Computed values

formula & symmetry & case & lab value & functional & remark & result \\
\hline
CdZnO₂ & P3m1, trigonal & +1.5% uniaxial strain along [0001] & - & DFT (PBEsol) & - & volume 14.0 Å³/atom \\
α-AuTi₃ & - & - & - & r2SCAN meta-GGA & - & bulk elastic modulus 144 GPa \\
wurtzite AlP & P63mc & - & AlP (F-43m): smallest direct gap = 3.62 eV (experimental value from Madelung's handbook) & r2SCAN meta-GGA & - & calculated direct gap E_g,dir 2.931 eV \\
rhodium metal (Rh) & P6₃/mmc, hexagonal & - & - & PBE+SOC & doubtful & average electron speed at the Fermi level 4.125 10⁵ m/s \\
Li3Pb & Fm-3m & on the lattice of Li3Ga & - & DFT (PBE) & - & elastic stiffness constant C44 41.58 GPa; Poisson's ratio (Voigt–Reuss–Hill average) 0.281; longitudinal sound velocity v_l (polycrystalline) 3.638 km/s; polycrystalline transverse sound velocity 2.008 km/s; θ_D from the mean sound velocity 263.1 K \\
Pt₃NiGe₂Si₂ & Pm, monoclinic & -0.8% biaxial strain in the (010) plane & - & DFT (PBE) & - & DOS within ~0.2 eV of E_F 0.290 states/eV per atom; E_strained − E_unstrained 1.123 meV atom⁻¹; average of the two in-plane principal stresses (tension taken as positive) -1.400 GPa \\
Ga₃Al₃N₅As & Cm, monoclinic & +2% biaxial strain in the (010) plane & - & PET-OMat-S (machine-learned potential) & - & E_strained − E_unstrained 8.892 meV atom⁻¹; average of the two in-plane principal stresses (tension taken as positive) 5.521 GPa \\
tetragonal bilayer strontium ruthenate & - & -2.4% uniaxial strain along [001] & unstrained Sr3Ru2O7 (I4/mmm): volume = 12.96 Å³/atom (diffraction) & MACE-MPA-0 (machine-learned potential) & - & volume 13.4 Å³/atom \\